Calculated properties

Q: What does BEEF-vdW give for CsSmGeSe4 in P212121?
A: The unit-cell parameter a is 6.872 Å, the lattice constant b is 7.237 Å and the length of lattice vector c is 18.898 Å.
Measurements on it find a = 6.707, b = 7.067, c = 18.334 Å (298 K, diffraction, on the paper's own axes).

Task: estimate the r2SCAN+D3, with HSE06's ε∞ result for ZnCr2O4 in Fd-3m.
Answer: static relative permittivity 9

Task: estimate the AM05, under hydrostatic pressure result for chalcopyrite ZnGeP₂.
Answer: bulk modulus B 81 GPa
In experiments on it, the bulk modulus is 79 GPa (energy-dispersive x-ray diffraction in a diamond anvil cell).

Q: What does RPBE give for inverse spinel CoFe₂O₄ in #74 (remark: in the model cell's axes, which needn't be the real crystal's)?
A: The stiffness matrix element C11 is 258 GPa, the stiffness matrix element C12 is 104 GPa, the stiffness matrix element C13 is 126 GPa, the stiffness matrix element C33 is 210 GPa, the stiffness matrix element C44 is 58.2 GPa and the stiffness matrix element C66 is 41.5 GPa.

Task: estimate the HSE06+D3 result for KInSe₂ in #15 (remark: it relaxed far from the starting structure).
Answer: V/N 30 Å^3/atom
As measured, it has a volume of 31.17 Å³/atom (diffraction).

Task: estimate the vdW-DF2 result for antifluorite Li₂Te in #225.
Answer: calculated lowest direct bandgap 3.08 eV

Task: estimate the HSEsol result for Rh2S3 in Pbcn.
Answer: V/N 15 Å^3/atom
Measurements on Rh2S3 (Pbcn) find a volume of 15.54 Å³/atom (diffraction).

Task: estimate the PBE+D3 result for GdFeO₃ in #62.
Answer: high-frequency dielectric constant 12.1

Q: What does r2SCAN0 give for WOF₄ in #2?
A: The unit-cell parameter a is 5.119 Å, the lattice constant b is 8.660 Å, the length of lattice vector c is 8.693 Å, the angle between the b and c axes is 111.97 deg, the β angle is 93.28 deg and the interaxial angle gamma is 93.45 deg.

Task: estimate the OFR2 result for PdSe in #135.
Answer: unit-cell parameter a 11.611 Å and length of lattice vector c 7.018 Å
As measured, PdSe (P42/mbc) has a = 11.565, c = 6.998 Å.

Task: estimate the r2SCAN0 result for natalyite (NaVSi₂O₆).
Answer: unit-cell parameter a 9.596 Å, lattice constant b 8.675 Å, length of lattice vector c 5.281 Å and β angle 106.86 deg
In experiments on it, a = 9.634, b = 8.741, c = 5.296 Å (on the paper's own axes).

Q: What does r²SCAN give for ZrGeTe₄ in #36?
A: The calculated lowest direct bandgap is 0.69 eV.

Task: estimate the BLYP result for K₂SO₄ in #62.
Answer: G (polycrystalline average) 11.1 GPa, isotropic Young's modulus 28.6 GPa, ν (polycrystalline) 0.282, stiffness matrix element C11 38.9 GPa, stiffness matrix element C12 12.3 GPa and stiffness matrix element C13 11.2 GPa
Measurements on it find a shear modulus of 17.4 GPa, a Young's modulus of 44.1 GPa and a Poisson's ratio of 0.27.

Task: estimate the HSEsol result for TbB₄ in #127.
Answer: stiffness matrix element C33 475 GPa, stiffness matrix element C44 125 GPa and stiffness matrix element C66 146 GPa

Q: What does optB86b-vdW give for AgSbO₃ in #227?
A: The formation energy per atom is -1.1 eV atom⁻¹.

Task: estimate the PBE+D3 result for L12 TaRh₃.
Answer: formation energy per atom -0.6 eV atom⁻¹

Q: What does HSEsol give for beta-NaFeO2-type LiGaSe₂?
A: The unit-cell parameter a is 6.815 Å, the lattice constant b is 8.215 Å and the length of lattice vector c is 6.523 Å.
Experiment gives it a = 6.832, b = 8.237, c = 6.535 Å (diffraction, on the paper's own axes).

Task: estimate the rev-vdW-DF2 result for fluorite-type PbF₂.
Answer: G (polycrystalline average) 22.8 GPa, isotropic Young's modulus 61.8 GPa, ν (polycrystalline) 0.356, stiffness matrix element C11 106 GPa, stiffness matrix element C12 54.2 GPa and stiffness matrix element C13 54.2 GPa
In the lab, it shows a shear modulus of 22.97 GPa (fluorite, single crystal, 300 K, Hill average of single-crystal constants, ultrasonic pulse), a Young's modulus of 60.6 GPa (β), a Poisson's ratio of 0.333 (fluorite, 300 K, Hill average of single-crystal elastic constants, ultrasonic pulse), a C11 of 96.1 GPa (at room temperature) and a C12 of 47.2 GPa (fluorite, single crystal).

Q: What does PBE0 give for CsGdHgSe3 in Cmcm?
A: The calculated bandgap energy is 3.0 eV.
Experiment gives it a band gap of 2.53 eV (orthorhombic, single crystal, (001) face).

Q: What does BLYP give for chromite (FeCr₂O₄)?
A: The stiffness matrix element C33 is 241 GPa, the stiffness matrix element C44 is 87.3 GPa and the stiffness matrix element C66 is 87.3 GPa.
As measured, FeCr2O4 (Fd-3m) has a C44 of 116.7 GPa (chromite, single crystal, 298 K).

Task: estimate the r²SCAN result for B19 MoPt.
Answer: formation energy per atom -0.3 eV atom⁻¹

Q: What does rVV10 give for Mg10Si3O14(OH)4 in Pnn2?
A: The formation energy per atom is -2.6 eV atom⁻¹.
In the lab, Mg10Si3O14(OH)4 (superhydrous B, Pnnm) shows a formation enthalpy of -9328 kJ/mol (298 K, drop-solution calorimetry).

Q: What does B3LYP give for osbornite (TiN)?
A: The Debye temp. is 933 K.
Experimentally, TiN (Fm-3m) has a Debye temperature of 636 K (B1, calorimetric, computed per mole of metal atoms only, low-temperature specific heat).

Task: estimate the PET-OMat (a learned potential that was trained on PBE), at its own relaxed structure and not DFT's result for Ru2VGe in Fm-3m.
Answer: V/N 14 Å^3/atom